* FeBN2 (P-6m2): DFT (LDA) (remark: doubtful: it relaxed to a cell whose proportions differ from the given one's by over 8%) volume 9.8 Å³/atom
* ZrHf2CN2 (C2/m), C2/m-ordered: DFT-PBEsol energy of formation -1.70 eV/atom
* gamma-CuBr (F-43m): BLYP (remark: without LO-TO splitting) top optical phonon 106 cm-1; vs measured: highest zone-centre phonon 135 cm⁻¹ (77 K, inelastic neutron scattering)
* W3TaS7Se (P3m1): GFN1-xTB (tight binding) lowest optical phonon at the zone centre (negative if imaginary) 11.06 cm⁻¹
* YRuBi intermetallic (F-43m): DFT-PBEsol (remark: without LO-TO splitting) top optical phonon 153 cm-1
* anhydrite (CaSO4) (Cmcm), -1.6% uniaxial strain along [100]: mBJ mean electron mass 2.48 m_e
* Fe2OSe (I-4m2): DFT (LDA) (remark: not the ground state; doubtful) net moment 1.39 μB/atom
* NbV intermetallic (Cmmm), biaxially strained by -2.4% in the (010) plane: MACE-MPA-0 (machine-learned potential) energy relative to the unstrained cell 15.67 meV/atom, mean in-plane stress, positive in tension -7.337 GPa
* hafnium zirconium titanium oxide (HfZr2TiO8) (Pm), +3% (001) biaxial strain, out-of-plane dimension fixed: DFT-PBEsol mean electron mass 1.27 m_e
* IF3 (Cmc21), +4.5% [001]/[010] shear strain: rev-vdW-DF2 calculated smallest direct gap 1.769 eV
* Al4Te2SeS (P3m1): LAK calculated band gap 1.47 eV
* rhombohedral Bi2Se3, biaxially strained by +0.8% in the (0001) plane: DFT (LDA) calculated band gap 0.00 eV; vs measured: unstrained Bi2Se3 (rhombohedral alpha, R-3m): band gap 0.35 eV
* SiSn (Fmmm), biaxially strained by -2.4% in the (010) plane: PET-OMat-S (machine-learned potential) (remark: without LO-TO splitting) top optical phonon 432 cm-1
* ZrHf2Se4Te2 (C2/m), biaxially strained by +1.5% in the (100) plane: DFT-PBE (remark: doubtful) density of states within about 0.2 eV of the Fermi level 0.134 states/eV per atom
* Hg4SeTe3 (R3m), biaxially strained by -4.5% in the (0001) plane: Stillinger-Weber (force field) energy relative to the unstrained cell 29.43 meV/atom, mean in-plane stress, positive in tension -3.122 GPa
* LaBiAl2O6 (R32), -1.5% biaxial strain in the (0001) plane: CHGNet 0.3.0+D3(BJ) (machine-learned potential) volume 10.7 Å³/atom